Simulation summary

formula & space group & case & functional & remark & result & measured \\
\hline
BrCl & Cmcm, orthorhombic & - & HSEsol & - & net moment 0.00 μB/atom & - \\
La3SmAl2 & Pmc21 & - & PBEsol & 4f moments left out & net moment 0.00 μB/atom & - \\
2H-NbS2 & P63/mmc & - & r²SCAN+rVV10 & - & energy of formation -1.23 eV/atom & NbS2 (phase not stated): formation enthalpy -356 kJ/mol (298.15 K) \\
CoSiP & Pmn2$_{1}$, orthorhombic & - & PBE & - & density 5.00 g/cm³; energy above competing phases 119 meV/atom; cohesive energy 4.76 eV/atom; states at Fermi level 0.40 per eV per atom & - \\
NaNbF$_{6}$ & Fm-3m, cubic & - & HSE06 & - & net moment 0.00 μB/atom & - \\
K2LiBO3 & C2 & - & PBE & - & volume 14.1 Å³/atom & volume 13.66 Å³/atom (diffraction) \\
LaRh$_{2}$Be$_{2}$ & I4/mmm, tetragonal & - & r²SCAN+rVV10 & - & energy of formation -0.52 eV/atom & - \\
RhVO4 & Cmm2 & - & r2SCAN & - & energy of formation -1.83 eV/atom & - \\
Cs2FeCl4 & Pnma & - & r²SCAN+rVV10 & - & energy of formation -1.88 eV/atom & - \\
NaAg3O4 & C2/m & - & r2SCAN & - & computed band gap 0.00 eV & - \\
FeCo$_{2}$Be & Fm-3m, cubic & transition: Curie & PBE linear response & - & Curie-Weiss temperature by linear response 1008 K; magnon bandwidth by linear response 954 meV & - \\
Lu$_{2}$SbO$_{3}$Br$_{3}$ & P-3m1, trigonal & - & r²SCAN+D4 & - & density 6.84 g/cm³; energy above competing phases 91 meV/atom & - \\
Ag3SO4 & Fm-3m & - & r²SCAN+D4 & - & energy of formation -0.93 eV/atom & - \\
CuHgSeI & P2/m, monoclinic & - & HSE06+D3 & - & volume 26.8 Å³/atom & - \\
GaSiBr$_{3}$ & P2$_{1}$/m, monoclinic & - & r2SCAN & - & volume 31.9 Å³/atom & - \\
EuH$_{2}$B$_{2}$O$_{3}$ & P31m, trigonal & - & r2SCAN & - & energy of formation -2.02 eV/atom & - \\